formula; symmetry; system; functional; remark; result; lab value
zinc-blende SiGe; F-43m; -0.8% biaxial strain in the (110) plane; DFT-PBEsol; -; mean atomic volume 21.0 Å³ per atom; -
rhombohedral Sb; R-3m; -; r²SCAN+D4; doubtful; energy difference ΔE with respect to the Pm3̄m phase -64.50 meV/atom; -
Na2PtH4; I4/mmm; -; MACE-MPA-0 (machine-learned potential); -; mean atomic volume 13.5 Å³ per atom; volume 13.49 Å³/atom (diffraction)
zinc-blende BP; F-43m; -; GW (G0W0 from PBEsol); -; computed energy gap 1.92 eV; band gap 2.0 eV (298 K)
Al2TeSe; R3m; -; rev-vdW-DF2; -; B0 29 GPa; -
TaNbCN; P3m1; +2.4% biaxial strain in the (0001) plane, other dimensions held; DFT-PBE; -; "mean nearest-neighbour distance 2.072 angstrom; smallest first-neighbour distance of carbon 2.063 angstrom; maximum first-shell C–neighbour separation r_max 2.125 angstrom"; -
orthorhombic TaRuRhCo; Pmmm; external pressure of 7.5 GPa; DFT-PBE; -; "DOS within ~0.2 eV of EF 0.911 states/eV per atom; mean Fermi speed 3.833 10⁵ m/s"; -
trigonal Na₃Cl₂I; P3̄m1; (0001) plane strained biaxially by +2.4%; DFT (LDA); without LO-TO splitting; highest-frequency Γ mode without LO–TO splitting 214 cm^-1; -
Hf3S5Se; -; sheet; DFT-HSE06; -; computed energy gap 1.85 eV; -
monoclinic ZrSSe; Cm; -; GFN1-xTB (tight binding); -; mean atomic volume 25.3 Å³ per atom; -
wurtzite GaP; P63mc; +0.5% uniaxial strain along [11-20]; DFT-PBEsol; -; "lattice constant a 3.831 angstrom; c lattice constant 6.311 angstrom; crystal density 4.155 g cm⁻³; mean nearest-neighbour distance 2.351 angstrom; smallest first-neighbour distance of phosphorus 2.351 angstrom; maximum first-shell P–neighbour separation r_max 2.362 angstrom"; "GaP (P63mc): a = 3.842, c = 6.335 Å (nanostructure, synchrotron X-ray diffraction); unstrained GaP (F-43m): density 4.13 g/cm³ (theoretical density)"
wurtzite ZnO; P63mc; at 2 GPa; DFT-PBEsol; doubtful; average electronic part of the relative permittivity 5.622; ZnO (2H, P63mc) at ambient pressure: electronic permittivity 3.72
rhombohedral silver orthothioarsenite; R3c; +3% [0001] uniaxial strain; DFT-PBEsol; -; computed energy gap 0.77 eV; unstrained Ag3AsS3 (R3c): optical gap 2.01 eV (with the transitions taken as indirect, at an unstated temperature, from a Tauc plot)
orthorhombic TiTaSi; Ima2; -; MACE-MPA-0 (machine-learned potential); -; heat of formation -0.62 eV/atom; -
KSrFe4As4; C2/m; +1% uniaxial strain along [001], other dimensions held; DFT-PBE; -; DOS within ~0.2 eV of EF 0.880 states/eV per atom; -
tetragonal Pb₂Hg₃Se₅; I4̄m2; -; DFT-PBEsol; -; heat of formation -0.21 eV/atom; -